{"compound": "Cd2MgS5Sn2", "space_group": "Imm2", "system": "(010) in-plane biaxial strain of -0.8%", "method": "PET-OMat-S (machine-learned potential)", "volume [Å³/atom]": 21.7}
{"compound": "O2Ti-II", "system": "(010) in-plane biaxial strain of +1%", "lab value": "unstrained O2Ti (P42/mnm): volume 10.39 Å³/atom (300 K, diffraction)", "method": "PBE", "volume [Å³/atom]": 10.6}
{"compound": "ordered Hf0.25Ti0.75O2", "space_group": "Cmmm", "method": "r2SCAN", "volume [Å³/atom]": 9.6}
{"compound": "tetragonal SrC2", "space_group": "I4/mmm", "system": "+2% uniaxial strain along [001]", "lab value": "unstrained SrC2 (I4/mmm): volume 19.09 Å³/atom (diffraction)", "method": "PET-OMat-S (machine-learned potential)", "volume [Å³/atom]": 19.5}
{"compound": "AuBa2S4Sb", "space_group": "Pmmm", "system": "external pressure of 1.5 GPa", "method": "PBEsol", "volume [Å³/atom]": 26.9}
{"compound": "ordered CdSe0.5S0.5", "space_group": "P-4m2", "system": "(001) in-plane biaxial strain of +1.5%", "method": "SCAN", "volume [Å³/atom]": 27.0}
{"compound": "C6CrHf2Ta3", "space_group": "Cm", "method": "PBE", "volume [Å³/atom]": 11.3}
{"compound": "In3STe2", "space_group": "P-3m1", "system": "(0001) in-plane biaxial strain of +0.75%", "method": "MACE-MPA-0 (machine-learned potential)", "volume [Å³/atom]": 28.5}
{"compound": "Ga2HfZrP4F2", "space_group": "Imm2", "system": "at 2 GPa", "method": "PET-OMAD-S+D3(BJ) (machine-learned potential)", "volume [Å³/atom]": 17.9}
{"compound": "GeC7", "space_group": "P-43m", "method": "PET-OMat-S (machine-learned potential)", "volume [Å³/atom]": 7.2}
{"compound": "ordered GaAs0.75P0.25", "space_group": "Cm", "system": "(001) in-plane biaxial strain of -2%", "method": "LDA", "volume [Å³/atom]": 21.0}
{"compound": "CoAg2Al3", "space_group": "P3m1", "method": "MACE-MPA-0 (machine-learned potential)", "volume [Å³/atom]": 15.2}
{"compound": "In2GaN3", "space_group": "Cm", "method": "PBEsol", "volume [Å³/atom]": 14.0}
{"compound": "Pb2HfTiO6", "space_group": "I4mm", "system": "at 2.5 GPa", "method": "PBEsol", "volume [Å³/atom]": 12.9}
{"compound": "BiCd2", "space_group": "P63/mmc", "system": "external pressure of 6 GPa", "method": "PBEsol", "volume [Å³/atom]": 23.1}
{"compound": "PbS2Zn", "space_group": "R-3m", "system": "external pressure of 6 GPa", "method": "PBE", "volume [Å³/atom]": 19.8}